Simulation summary

Compound & Symmetry & System & Theory & E$_{form}$ [eV per atom] & experiment \\
\hline
V$_{6}$Ti$_{2}$LaSr$_{7}$O$_{24}$ & Amm2 & - & r2SCAN meta-GGA & -3.18 & - \\
MgAlGeN3 & Pna21 & - & r2SCAN meta-GGA & -1.02 & - \\
LaV$_{3}$SiBi & Amm2 & - & r2SCAN meta-GGA & -0.56 & - \\
Si3S4 & P6222 & - & r2SCAN+rVV10 & -0.51 & - \\
Ti2RuO7 & P63/mmc & - & r2SCAN+rVV10 & -2.11 & - \\
Mg5B4 & Immm & - & r2SCAN meta-GGA & 0.02 & - \\
CuFeO$_{5}$As & Pnma & - & r2SCAN+U & -1.37 & - \\
ReHgCl$_{6}$ & R$\bar{3}$ & - & r2SCAN+rVV10 & -0.86 & - \\
AgAuCF6 & P63mc & - & r2SCAN+rVV10 & -1.39 & - \\
Co$_{4}$TaGe$_{4}$ & C2/m & - & r2SCAN meta-GGA & 0.11 & - \\
Mn2InTiTe5 & P3 & - & r2SCAN+rVV10 & -0.57 & - \\
NiAs-type PtSb & P63/mmc & no spin & r2SCAN+rVV10 & -0.42 & PtSb (P63/mmc): formation enthalpy = -105 kJ/mol (298.15 K, direct synthesis calorimetry) \\
Mn$_{6}$Nb$_{6}$GeSi$_{5}$ & P$\bar{6}$2m & - & r2SCAN meta-GGA & -0.56 & - \\
MnFe$_{6}$P$_{8}$O$_{32}$ & P1 & - & r2SCAN+U & -2.08 & - \\
Hf3Ni2Si3 & Cmcm & - & r2SCAN meta-GGA & -0.90 & - \\
VRh$_{2}$O$_{6}$ & P4$_{2}$/mnm & - & r2SCAN meta-GGA & -1.53 & - \\
SiO2 & I-42d & - & PBE0 & -2.91 & SiO2 (P3121): formation enthalpy = -910.9 kJ/mol (298 K, Kubaschewski thermochemical tables) \\
TaZrHf$_{2}$ScC$_{5}$ & R3m & - & r2SCAN meta-GGA & -0.93 & - \\
BeHg$_{3}$S$_{4}$ & P3$_{1}$ & - & r2SCAN+rVV10 & -0.42 & - \\
ZnAu$_{6}$Mn & P2$_{1}$/m & - & r2SCAN meta-GGA & -0.19 & - \\
W$_{2}$V$_{6}$La$_{3}$SrNa$_{4}$O$_{24}$ & C2 & - & r2SCAN meta-GGA & -2.82 & - \\
In$_{4}$As$_{2}$Se$_{3}$ & P2$_{1}$ & - & r2SCAN+rVV10 & -0.52 & - \\
OsReMo$_{3}$Ta$_{3}$ & Ia$\bar{3}$ & - & r2SCAN meta-GGA & -0.23 & - \\
Si$_{3}$B$_{4}$ & P$\bar{1}$ & - & r2SCAN meta-GGA & 0.09 & - \\
TiGd$_{3}$O$_{6}$ & R$\bar{3}$ & - & r2SCAN+U & -3.66 & - \\
AuCu$_{5}$Li$_{4}$As$_{2}$Cl$_{2}$ & I4/mmm & - & r2SCAN meta-GGA & -0.76 & - \\
TiO2 & P-31m & - & r2SCAN+U & -3.21 & TiO2 (phase not stated): formation enthalpy = -939.7 kJ/mol (298.15 K) \\
Nb$_{4}$Fe$_{4}$La$_{4}$Ca$_{6}$As$_{3}$PN$_{12}$S$_{2}$ & Amm2 & - & DFT (PBEsol) & -1.26 & - \\
ZnCN$_{2}$ & Cmc2$_{1}$ & - & r2SCAN+rVV10 & -0.15 & - \\
In$_{2}$BiSe$_{5}$ & C2/m & spin polarization neglected & r2SCAN+rVV10 & -0.55 & - \\
Cs2Au3SnBi & R3m & - & r2SCAN meta-GGA & -0.30 & - \\
Cu$_{4}$Si$_{3}$ & R$\bar{3}$m & - & r2SCAN meta-GGA & 0.01 & - \\